Simulation summary

Experimentally, EuTiO3 (I4/mcm) has a saturation moment per atom of 1.386 μB (powder, in a saturating field, 1.3 K, saturation magnetisation above 1.4 T). vdW-DF3-opt2 predicts that perovskite europium titanium oxide [Pm-3m, cubic] (remark: in its own antiferromagnetic order) has a total magnetic moment per atom of 0.00 μB/atom.

BEEF-vdW gives half-Heusler zirconium nickel tin a formation enthalpy of -0.64 eV/atom.

revPBE+D3 gives orthorhombic ZnSiN2 [Pna21] a formation enthalpy of -0.83 eV/atom.

In experiments on Ba0.6Sr0.4TiO3 (alloy, Pm-3m), the refractive index is 2.2 (film, at 790 nm). revPBE+D3 predicts that monoclinic Ba3Sr2Ti5O15 [C2/m, monoclinic] (remark: of the electrons alone, at long wavelengths) has an optical index n of 2.54 and a Δn of 0.00312.

vdW-DF-cx predicts that orthorhombic EuZnGeS4 [Fddd, orthorhombic] (remark: in its own antiferromagnetic order) has a total magnetic moment per atom of 0.00 μB/atom.

r2SCAN+D4 gives green phase BaYb2CuO5 a total magnetic moment per atom of 0.11 μB/atom.

When ScAlO3 (Pnma) is measured, a = 5.232, b = 7.204, c = 4.937 Å (diffraction, on the paper's own axes). RPBE gives scandium aluminate perovskite [Pnma, orthorhombic] a unit-cell edge length a of 5.290 Å, a b-axis length of 7.385 Å and a unit-cell edge length c of 5.007 Å.

Experimentally, Cs2NaFeCl6 (Fm-3m) has a = 10.278 Å (30 K, neutron powder diffraction). revPBE predicts that double perovskite cesium sodium iron chloride [Fm-3m, cubic] has a unit-cell edge length a of 10.798 Å.

Experimentally, SbAs (R3m) has a = 4.066, c = 10.889 Å (single crystal, 295 K, single-crystal X-ray diffraction). AM05 gives rhombohedral antimony arsenide [R3m, rhombohedral] a unit-cell edge length a of 4.052 Å and a unit-cell edge length c of 10.592 Å.

Experimentally, TiO2 (I41/amd) has a formation enthalpy of -218.1 kcal/mol (anatase, 298 K). optB86b-vdW predicts that anatase (titania) has a formation enthalpy of -3.23 eV/atom.

Experiment gives Ce2O3 (P-3m1) a = 3.9, c = 6.1 Å (hexagonal). LAK gives trigonal cerous oxide [P-3m1, trigonal] a unit-cell edge length a of 3.900 Å and a unit-cell edge length c of 6.201 Å.

When ZnSb (Pbca) is measured, the band gap is 0.5 eV. G0W0 and the Wannier-Mott model, for the lowest exciton, which may be dark or indirect gives orthorhombic zinc monoantimonide (structure from r2SCAN relaxation) (remark: estimated for the indirect exciton, with the direct one at 0.88 eV, and with the binding by the Wannier–Mott model) a theoretical Eg (optical) of 0.57 eV.

When Hg3AsS4Cl (P63mc) is measured, a = 7.451, c = 9.003 Å (hexagonal). HSE06 hybrid DFT gives hexagonal Hg3AsS4Cl [P63mc, hexagonal] a unit-cell edge length a of 7.490 Å and a unit-cell edge length c of 9.810 Å.

revPBE gives orthorhombic Cs2Ba3(P2O7)2 [P212121, orthorhombic] a formation enthalpy of -2.49 eV/atom.

As measured, Cs3Bi2Br9 (P-3m1) has a volume of 38.79 Å³/atom (diffraction). optB86b-vdW predicts that trigonal cesium bismuth bromide [P-3m1, trigonal] has a V/N of 38.0 Å^3/atom.

Experimentally, Si2ON2 (Cmc21) has a = 8.891, b = 5.478, c = 4.83 Å (diffraction, on the paper's own axes). HSE06 hybrid DFT gives Si2ON2 [Cmc21] a unit-cell edge length a of 8.888 Å, a b-axis length of 5.507 Å and a unit-cell edge length c of 4.858 Å.